Computed values

Q: What does PBEsol give for tetragonal K₂Ca₂AsP (No. 115) (remark: doubtful)?
A: The harmonic mean of the directional hole effective masses is 1.268 mₑ.

Task: estimate the HSE06 result for tetragonal BaCdCu₂Zn (No. 119) (on the lattice of BaCdAu2Zn) (remark: without LO-TO splitting).
Answer: highest optical phonon frequency at Γ 119 1/cm

Task: estimate the LDA result for HfW3Se7Te (P3m1) (remark: doubtful: it includes the strain energy of another functional's geometry).
Answer: heat of formation -0.6 eV per atom

Task: estimate the PBEsol result for rhombohedral Ag₃TaSSe₃ (No. 160).
Answer: elastic stiffness coefficient c13 21.21 GPa, elastic stiffness coefficient c33 40.74 GPa, elastic stiffness coefficient c44 17.69 GPa, Poisson's ratio (Voigt–Reuss–Hill average) 0.294, longitudinal sound speed in the polycrystalline material 2.739 km/s and shear sound speed (polycrystalline) 1.479 km/s

Task: estimate the BLYP result for tetragonal Pt₅SiP (No. 123).
Answer: computed electronic band gap 0.0 eV

Task: estimate the optB88-vdW result for Ti2Pt2Ni2InAl (P-4m2).
Answer: electronic density of states near the Fermi level (within about 0.2 eV) 0.827 states/eV per atom

Q: What does r2SCAN give for orthorhombic MgCdSeTe (No. 24) (remark: without LO-TO splitting)?
A: The highest optical phonon frequency at Γ is 273 1/cm.

Q: What does HSE12+SOC give for monoclinic Hf₂TiN₂ (No. 12)?
A: The electronic density of states near the Fermi level (within about 0.4 eV) is 0.264 states/eV per atom.

Task: estimate the WC result for MgTiRhIn (F-43m).
Answer: electron effective mass 1.22 mₑ

Q: What does LDA (VWN) give for tetragonal CaAl₂GaSi (No. 107)?
A: The electronic density of states near the Fermi level (within about 0.2 eV) is 0.449 states/eV per atom.

Task: estimate the r2SCAN result for triclinic BaCaGe₄Se₁₀ (No. 1).
Answer: crystallographic density Dx 4.649 g/cm3, average distance from each atom to its closest neighbor 2.461 Å, a-axis lattice constant 7.453 Å, cell parameter along the b axis 7.473 Å, unit-cell edge length c 8.969 Å and average distance from the Se site to its first coordination shell 2.519 Å

Task: estimate the r2SCAN result for orthorhombic HfZrPt₂Ga₄ (No. 38) (at 16 GPa).
Answer: electronic density of states near the Fermi level (within about 0.2 eV) 0.299 states/eV per atom

Q: What does r2SCANh give for tetragonal Al₂AsSb (No. 115) (+1.2% biaxial strain in the (001) plane)?
A: The volume per atom is 26 A^3/atom.

Task: estimate the HSE06 result for orthorhombic Cs₂Sn₂Cl₅I (No. 38) (+2% biaxial strain in the (001) plane, other dimensions held) (remark: without LO-TO splitting).
Answer: highest optical phonon frequency at Γ 267 1/cm

Q: What does PET-MAD-S 1.6 (machine-learned potential) give for KNbO3 (P4mm) (-1.5% uniaxial strain along [001]) (remark: without LO-TO splitting)?
A: The highest optical phonon frequency at Γ is 582 1/cm.
As measured, unstrained KNbO3 (orthorhombic perovskite, Amm2) has a highest zone-centre phonon of 602 cm⁻¹ (ceramic, 300 K, Raman scattering).

Task: estimate the r2SCAN+D3(BJ)-ATM result for monoclinic NbVO₅ (No. 11) (remark: doubtful).
Answer: electron effective mass 1.20 mₑ

Q: What does HSE06 give for cubic MgScRuCu (No. 216)?
A: The lowest Γ-point phonon frequency excluding acoustic modes (imaginary reported as negative) is 131.3 1/cm.

Q: What does PBEsol give for cubic Y₄Pd₃PtBi₄ (No. 215)?
A: The lowest Γ-point phonon frequency excluding acoustic modes (imaginary reported as negative) is 77.60 1/cm.

Task: estimate the HSE12s result for orthorhombic AuCu₃ (No. 25).
Answer: computed electronic band gap 0.0 eV
In the lab, AuCu3 (phase not stated) shows a band gap of 0 eV (metallic, no gap).

Task: estimate the r2SCAN result for rhombohedral MgBe₂Zn₂Se₅ (No. 160).
Answer: crystallographic density Dx 4.455 g/cm3, average distance from each atom to its closest neighbor 2.343 Å, a-axis lattice constant 3.894 Å, unit-cell edge length c 48.36 Å and average distance from the Se site to its first coordination shell 2.384 Å

Task: estimate the PET-OMAD-S (machine-learned potential) result for tetragonal BaCdCuAs₂ (No. 119).
Answer: heat of formation -0.5 eV per atom

Q: What does LDA give for trigonal Ta₃RuN₄ (No. 164)?
A: The electronic density of states near the Fermi level (within about 0.2 eV) is 0.501 states/eV per atom.

Task: estimate the PET-OMat-S (machine-learned potential) result for orthorhombic Ca₂CdBi₂ (No. 36).
Answer: Hill-averaged shear modulus GH 17.01 GPa, VRH Young's modulus 42.68 GPa, Poisson's ratio (Voigt–Reuss–Hill average) 0.255, longitudinal sound speed in the polycrystalline material 2.857 km/s, shear sound speed (polycrystalline) 1.638 km/s and Debye temperature from elastic wave velocities 170.7 K

Task: estimate the PBEsol result for NiCu3Ag2 (P-3m1).
Answer: K0 153 GPa

Task: estimate the MACE-MPA-0 (machine-learned potential) result for Ba2LaTaO6 (R-3) (remark: doubtful: the cell's symmetry or starting geometry may have kept it from a lower structure).
Answer: lowest Γ-point phonon frequency excluding acoustic modes (imaginary reported as negative) 26.88 1/cm

Task: estimate the PBEsol result for tetragonal NbCo₄Al₅ (No. 123).
Answer: heat of formation -0.6 eV per atom

Q: What does LDA give for tetragonal NbPt (No. 129)?
A: The heat of formation is -0.4 eV per atom.

Q: What does HSE06+D3(BJ) give for monoclinic SnPtS₂TeSe (No. 12) (+2.4% uniaxial strain along [010], other dimensions held)?
A: The computed minimum direct band gap is 1.107 eV.

Q: What does r2SCAN give for rhombohedral magnesium orthovanadate (No. 166)?
A: The volume per atom is 11 A^3/atom.

Task: estimate the MS-B86bl result for MgTaCo2 (P4/mmm).
Answer: electronic density of states near the Fermi level (within about 0.2 eV) 0.510 states/eV per atom, mean Fermi velocity ⟨vF⟩ 3.750 10⁵ m/s, electron spin polarization in an energy window around EF 41.03 % and largest local spin magnetic moment μ_spin 0.928 μ_B

Q: What does SCAN0 give for Zn3SnTe4 (I-42m)?
A: The computed minimum direct band gap is 2.330 eV.

Task: estimate the HSE06 result for rhombohedral CoPdGe₄ (No. 166) (-2% biaxial strain in the (0001) plane) (remark: doubtful).
Answer: E_strained − E_unstrained 8.415 meV per atom